DFT results

wurtzite MgTe, Ga dopant on a Mg site, 12.5% Ga | DFT-PBEsol | cell parameter a 4.573 Å | length of lattice vector c 7.376 Å | average nearest-neighbor distance at the 4-coordinate dopant site 2.792 Å | relative variation of the volume per atom -0.102 %
LuO8Si2Ta in I-4m2 | DFT-PBE | cell parameter a 6.629 Å | length of lattice vector c 5.961 Å | ρ 6.847 g/cm^3 | average nearest-neighbour interatomic distance 1.719 Å | mean Ta–neighbor distance (8 nearest neighbors) 2.136 Å
CrGaO3 in R3c, Ge dopant on a Ga site, 12.5% Ge | DFT-r2SCAN | cell parameter a 5.017 Å | length of lattice vector c 13.53 Å | average nearest-neighbor distance at the 6-coordinate dopant site 1.933 Å | relative variation of the volume per atom 0.708 %
AsNaSr in P-62m, Se dopant on an As site (next to 6 Na and 3 Sr), 1 in 9 | DFT-PBEsol | cell parameter a 7.821 Å | length of lattice vector c 4.551 Å | average nearest-neighbor distance at the 9-coordinate dopant site 3.090 Å | relative variation of the volume per atom 1.032 %
Pb3SSe2 in P-3m1 | DFT-PBE | cell parameter a 4.343 Å | length of lattice vector c 10.65 Å | ρ 7.751 g/cm^3 | average nearest-neighbour interatomic distance 3.059 Å | minimum distance between any two atoms 3.021 Å
SSb4SeTe4 in C2/m | PBE+D3(BJ) | cell parameter a 19.56 Å | cell length b 4.163 Å | length of lattice vector c 7.214 Å | ρ 6.312 g/cm^3 | average nearest-neighbour interatomic distance 2.948 Å | angle β between the conventional lattice vectors a and c 97.01 degrees
GaPO4 in C2221 | DFT-PBEsol | cell parameter a 7.004 Å | cell length b 7.030 Å | length of lattice vector c 6.954 Å | ρ 3.195 g/cm^3 | average nearest-neighbour interatomic distance 1.589 Å | minimum distance between any two atoms 1.542 Å [measured: a = 6.967, b = 6.967, c = 6.866 Å (diffraction, on the paper's own axes), density 3.26 g/cm³ (orthorhombic (pseudotetragonal), metastable modification, X-ray density)]
ScGaAlInO6 in R3, Zn substituting for Al, 1 in 4 | DFT (LDA) | cell parameter a 5.130 Å | length of lattice vector c 13.67 Å | average nearest-neighbor distance at the 6-coordinate dopant site 2.040 Å | relative variation of the volume per atom 1.208 %
Mg3OSe5Zn3 in R3 | DFT-PBEsol | cell parameter a 6.862 Å | length of lattice vector c 18.93 Å
AsCaMn2P in P3m1, Cd dopant on a Ca site, 1 in 6 | DFT (LDA) | cell parameter a 3.718 Å | length of lattice vector c 6.741 Å | average nearest-neighbor distance at the 6-coordinate dopant site 2.803 Å | relative variation of the volume per atom -1.474 %
EuGe2-type BaSi2 | DFT-PBEsol | cell parameter a 4.048 Å | length of lattice vector c 5.207 Å | ρ 4.348 g/cm^3 | average nearest-neighbour interatomic distance 2.702 Å | minimum distance between any two atoms 2.412 Å [measured: a = 4.047, c = 5.33 Å (high-pressure form, EuGe2 type, X-ray diffraction), density 4.26 g/cm³ (high-pressure form, EuGe2 type)]
AgFeO2 in R-3m | DFT-PBEsol | cell parameter a 2.820 Å | length of lattice vector c 18.84 Å [measured: a = 3.039, c = 18.584 Å (3R delafossite, 300 K, hexagonal setting, powder XRD)]
marcasite P2Ru, Ge dopant on a P site, 25% Ge | DFT-r2SCAN | cell parameter a 5.263 Å | cell length b 5.963 Å | length of lattice vector c 2.911 Å | average nearest-neighbor distance at the 4-coordinate dopant site 2.466 Å | relative variation of the volume per atom 4.572 %
Zn3TeO6 in R3 | DFT-r2SCAN | cell parameter a 5.190 Å | length of lattice vector c 13.79 Å
GeSe6Sn2 in C2/m | r²SCAN+D3(BJ) | cell parameter a 14.01 Å | cell length b 3.752 Å | length of lattice vector c 9.003 Å | ρ 5.727 g/cm^3 | average nearest-neighbour interatomic distance 2.631 Å | angle β between the conventional lattice vectors a and c 106.2 degrees
HfSSe in P3m1, Te substituting for Se (site 1 of 3), 1 in 12 | PBE+D3(BJ) | cell parameter a 3.669 Å | length of lattice vector c 17.88 Å | average nearest-neighbor distance at the 3-coordinate dopant site 2.863 Å | relative variation of the volume per atom 0.888 %
CaMn2O4 in Fddd | DFT-PBE | cell parameter a 6.860 Å | cell length b 9.099 Å | length of lattice vector c 10.90 Å
AlAs2In in Cm | DFT-r2SCAN | cell parameter a 21.61 Å | cell length b 4.149 Å | length of lattice vector c 6.822 Å | ρ 4.750 g/cm^3 | average nearest-neighbour interatomic distance 2.498 Å | angle β between the conventional lattice vectors a and c 90.00 degrees
CdSe2Zn in P3m1, As dopant on a Se site (next to 1 Cd and 3 Zn), 1 in 18 | DFT (LDA) | cell parameter a 4.060 Å | length of lattice vector c 6.771 Å | average nearest-neighbor distance at the 4-coordinate dopant site 2.415 Å | relative variation of the volume per atom -0.349 %
CoSSb in Pbca | DFT-PBEsol | cell parameter a 5.751 Å | cell length b 5.887 Å | length of lattice vector c 11.51 Å | ρ 7.251 g/cm^3 | average nearest-neighbour interatomic distance 2.326 Å | minimum distance between any two atoms 2.240 Å [measured: a = 5.842, b = 5.951, c = 11.666 Å (diffraction, on the paper's own axes), density 6.9 g/cm³ (paracostibite, natural mineral, measured density)]
zhangpeishanite (BaClF) | DFT-PBE | cell parameter a 4.443 Å | length of lattice vector c 7.349 Å | ρ 4.391 g/cm^3 | average nearest-neighbour interatomic distance 2.871 Å | minimum distance between any two atoms 2.683 Å [measured: a = 4.394 Å, density 4.51 g/cm³ (tetragonal, 291 K)]
C5Ta4V in R-3m, Mo dopant on a Ta site (site 2 of 2), 1 in 16 | DFT-PBEsol (remark: doubtful: the cells may differ in a second way, such as a distortion that only some of them made, so their differences needn't come from the stated change) | cell parameter a 3.106 Å | length of lattice vector c 37.71 Å | average nearest-neighbor distance at the 6-coordinate dopant site 2.220 Å | relative variation of the volume per atom -0.262 %
Ca2Ni6P5 in I4/mmm, As substituting for P (site 1 of 3), 20% As | DFT-PBEsol | cell parameter a 3.850 Å | length of lattice vector c 24.00 Å | average nearest-neighbor distance at the 5-coordinate dopant site 2.364 Å | relative variation of the volume per atom 3.045 %
HfS2Se2Zr in P-3m1 | r²SCAN+D3(BJ) | cell parameter a 3.707 Å | length of lattice vector c 12.03 Å